Mn<sub>3</sub>Sn in Pm-3n (on the lattice of V3Sn) was studied in r2SCAN+rVV10, where its near-Fermi-level density of states (DOS, window half-width ≈ 0.2 eV) equals 0.545 states/eV per atom, its near-E<sub>F</sub> spin polarization equals -34.17 % and its largest local magnetic moment (spin contribution) equals 3.593 μ_B. In experiments on unstrained Mn3Sn (P63/mmc), the ordered moment is 2.54 μB (single crystal, for Mn, single-crystal neutron diffraction at 300 K).

Within DFT (PBEsol), orthorhombic NiSi in Pnma is found to have a near-Fermi-level density of states (DOS, window half-width ≈ 0.2 eV) of 0.263 states/eV per atom.